DFT results

ZnAgLa (P-6m2), under uniaxial strain of +2% in the [11-20] direction | PET-MAD-S 1.6 (machine-learned potential) | mean atomic volume: 23.4 Å3/atom
TiAl<sub>2</sub>SrO<sub>6</sub> (P4/mmm) | DFT-r2SCAN | mean atomic volume: 9.8 Å3/atom
MgZnO2 (P3m1), +1% biaxial strain in the (0001) plane | rigid-ion Morse (force field) | mean atomic volume: 11.9 Å3/atom
Al<sub>4</sub>GaInN<sub>6</sub> (P3m1), P = 5 GPa | DFT-PBEsol | mean atomic volume: 11.1 Å3/atom
rock-salt TiN (Fm-3m) | DFT-r2SCAN | mean atomic volume: 9.5 Å3/atom [lab value: volume 9.49 Å³/atom (diffraction)]
CoFeB<sub>2</sub> (P2<sub>1</sub>/m), under uniaxial strain of +3% in the [001] direction | MACE-MPA-0 (machine-learned potential) | mean atomic volume: 7.9 Å3/atom
Ge2Ga2Se5 (P-3m1) | rev-vdW-DF2 | mean atomic volume: 22.2 Å3/atom
cubic barium titanate (Pm-3m), P = 1.5 GPa | PET-OMat-S (machine-learned potential) | mean atomic volume: 13.0 Å3/atom [lab value: BaTiO3 (Pm-3m) at ambient pressure: volume 12.86 Å³/atom (diffraction)]
Sb<sub>2</sub>FeGaO<sub>6</sub> (R3), (0001) plane strained biaxially by -3% | DFT-PBE | mean atomic volume: 12.6 Å3/atom
AgIr<sub>8</sub>La<sub>3</sub> (R3m), (0001) plane strained biaxially by +0.75% | PET-MAD-S 1.6 (machine-learned potential) | mean atomic volume: 18.8 Å3/atom
Pb3TiF10 (Pmmm) | PET-MAD-S 1.6 (machine-learned potential) | mean atomic volume: 13.5 Å3/atom
MoTiSSe<sub>3</sub> (P3m1) | rev-vdW-DF2 | mean atomic volume: 20.4 Å3/atom
TiHfPb<sub>2</sub>O<sub>6</sub> (Pmm2), (100) plane strained biaxially by +1% | DFT-PBEsol | mean atomic volume: 13.5 Å3/atom
zinc-blende cadmium telluride | DFT-PBE | mean atomic volume: 36.2 Å3/atom [lab value: volume 34.01 Å³/atom (diffraction)]
AlTaO<sub>4</sub> (aluminum tantalate) (P-4m2) | DFT-PBEsol | mean atomic volume: 9.8 Å3/atom [lab value: AlTaO4 (C2/m): volume 11.73 Å³/atom (diffraction)]
WZrC<sub>2</sub> (P-6m2), (0001) plane strained biaxially by +2% | DFT-r2SCAN | mean atomic volume: 12.1 Å3/atom
ScCu2GaO4 (P-3m1), -1.6% uniaxial strain along [0001] | PBE+U | mean atomic volume: 12.3 Å3/atom
Ga<sub>2</sub>InScN<sub>4</sub> (Pm), under uniaxial strain of +1.5% in the [100] direction | DFT-PBE | mean atomic volume: 13.5 Å3/atom
ZnPtNbY (Pm), (001) plane strained biaxially by +0.5% | CHGNet 0.3.0 (machine-learned potential) (remark: doubtful: it relaxed to a cell whose proportions differ from the given one's by over 8%) | mean atomic volume: 19.8 Å3/atom
Pb2ZnSeTe2 (P3m1), at 6 GPa | PET-OMat-S (machine-learned potential) | mean atomic volume: 26.5 Å3/atom
CoAuCs<sub>2</sub>F<sub>6</sub> (Fm-3m) | DFT-PBEsol (remark: doubtful) | mean atomic volume: 15.9 Å3/atom
Mn<sub>2</sub>Rb<sub>6</sub>O<sub>5</sub> (C2/m) | PBE+U | mean atomic volume: 24.4 Å3/atom
V<sub>2</sub>FeO<sub>5</sub> (Cmcm) | PBE+U | mean atomic volume: 11.8 Å3/atom
RhSBr (Pmmn) | rev-vdW-DF2 | mean atomic volume: 21.9 Å3/atom
SiO<sub>2</sub> (silica) (I4<sub>1</sub>/amd) | AM05 | mean atomic volume: 8.7 Å3/atom [lab value: SiO2 (P3221): volume 12.56 Å³/atom (diffraction)]
TiMn2 (P63/mmc), -0.75% biaxial strain in the (0001) plane | DFT (LDA) | mean atomic volume: 11.7 Å3/atom [lab value: unstrained TiMn2 (P63/mmc): volume 13.38 Å³/atom (diffraction)]
Ba3Ti2PbO9 (Cmmm) | DFT-r2SCAN | mean atomic volume: 13.7 Å3/atom
Al<sub>2</sub>CS (R3m), under uniaxial strain of -0.5% in the [1-100] direction | PET-OMAD-S (machine-learned potential) | mean atomic volume: 15.3 Å3/atom
CaAl2ZrO6 (R32) | rigid-ion Morse (force field) | mean atomic volume: 9.9 Å3/atom
BaCaNb<sub>2</sub>O<sub>6</sub> (P4/mmm, tetragonal) | DFT-PBEsol | mean atomic volume: 13.1 Å3/atom
ordered AlAs<sub>0.75</sub>Sb<sub>0.25</sub> (Amm2) | PBE+D3 | mean atomic volume: 24.7 Å3/atom
InGaSb2 (P3m1) | PET-OMAD-S (machine-learned potential) | mean atomic volume: 31.5 Å3/atom